NaScW2O8 [P-3m1] was studied in LDA, where its volume per atom equals 14.8 Å³/atom.

Within r2SCAN+D3(BJ), C2H3As [Cmc2_1] is found to have a volume per atom of 13.9 Å³/atom.

In3AlSb3P [P3m1] was studied in GGA-PBEsol, where its volume per atom equals 30.8 Å³/atom.

Within BLYP+D3(BJ), ordered BBr1.5I1.5 [Pm] (P = 8 GPa) is found to have a volume per atom of 24.4 Å³/atom.

body-centered cubic niobium (+0.8% (110) biaxial strain) was studied in HISS+SOC, where its volume per atom equals 18.0 Å³/atom. In experiments on unstrained Nb (Im-3m), the volume is 18.56 Å³/atom (diffraction).

LiPtSn [F-43m] was studied in HSE, where its volume per atom equals 19.4 Å³/atom.

Within HSE, Rh5PtAl6 [Cmmm] is found to have a volume per atom of 13.3 Å³/atom.

Cd2PbS3 [I4/mmm] was studied in r²SCAN, where its volume per atom equals 22.5 Å³/atom.

ordered In0.4Ga0.6Sb [Cm] was studied in vdW-DF2, where its volume per atom equals 35.7 Å³/atom.

tetragonal dimolybdenum boride [I4/mcm] was studied in PET-OMAD-S (machine-learned potential), where its volume per atom equals 11.9 Å³/atom. Measurements on Mo2B (I4/mcm) find a volume of 12.15 Å³/atom (diffraction).

Within r²SCAN, HfTi2PdNi3P4 [Pm] is found to have a volume per atom of 14.2 Å³/atom.

Within PET-OMAD-S (machine-learned potential), La7YO12 [Pm] (P = 12 GPa) is found to have a volume per atom of 13.9 Å³/atom.

Ba2SrMoO6 [Fm-3m] was studied in GGA-PBEsol, where its volume per atom equals 15.6 Å³/atom.

Within r²SCAN, BaSr2Bi2O6 [I4/mmm] is found to have a volume per atom of 18.4 Å³/atom.

Within PET-OMat-S (machine-learned potential), Mg3TeSe2 [Immm] (-2% biaxial strain in the (010) plane) is found to have a volume per atom of 22.2 Å³/atom.

CsNaBr2 [P4/nmm] (-0.75% biaxial strain in the (001) plane) was studied in PET-OMAD-S (machine-learned potential), where its volume per atom equals 37.1 Å³/atom.

Within PET-OMat-S (machine-learned potential), Sc2Au [I4/mmm] is found to have a volume per atom of 21.6 Å³/atom.

UCo3 [R-3m] was studied in CHGNet 0.3.0 (machine-learned potential), where its volume per atom equals 13.4 Å³/atom.

Within HSE, Cr3Fe [Pm-3n] (remark: doubtful) is found to have a volume per atom of 10.8 Å³/atom.

Within r²SCAN, Na2ZnSnS4 [I-42m] is found to have a volume per atom of 24.7 Å³/atom.

W2MoSe6 [P-6m2] (P = 1.5 GPa) was studied in GFN1-xTB (tight binding), where its volume per atom equals 19.1 Å³/atom.

Within PET-OMat-S (machine-learned potential), Co4CuRhAl2 [Cmmm] is found to have a volume per atom of 12.0 Å³/atom.

In3AuAl3Ge2 [P-62m] (-1.2% (10-10) biaxial strain) was studied in r²SCAN, where its volume per atom equals 19.8 Å³/atom.

Within PET-OMat-S (machine-learned potential), Ta5Ga6 [Cmmm] (at 10 GPa) is found to have a volume per atom of 15.6 Å³/atom.

Within CHGNet 0.3.0 (machine-learned potential), MgMoF6 [R-3] is found to have a volume per atom of 14.5 Å³/atom.

LaGa2 [P6/mmm] (-1% uniaxial strain along [1-100]) was studied in MS2, where its volume per atom equals 23.3 Å³/atom. Experiment gives unstrained LaGa2 (P6/mmm) a volume of 23.79 Å³/atom (diffraction).

Within MACE-MPA-0 (machine-learned potential), CaB2Se4 [Cccm] is found to have a volume per atom of 22.0 Å³/atom.

Within r²SCAN, Ni2AgCu5 [Pmm2] (-1% [100] uniaxial strain) is found to have a volume per atom of 11.9 Å³/atom.

Within PET-MAD-S 1.6 (machine-learned potential), Rb3KCa2Pb2 [Pm] is found to have a volume per atom of 52.3 Å³/atom.

Within SevenNet-0 (machine-learned potential), SbInF6 [R-3] (-0.75% biaxial strain in the (0001) plane) (remark: doubtful: it relaxed to a cell whose proportions differ from the given one's by over 8%) is found to have a volume per atom of 18.6 Å³/atom.

MoPd4Ag [Pmmm] was studied in r²SCAN, where its volume per atom equals 15.3 Å³/atom.

Cr2Co5Ni [I4/mmm] was studied in GGA-PBEsol (remark: doubtful), where its volume per atom equals 10.4 Å³/atom.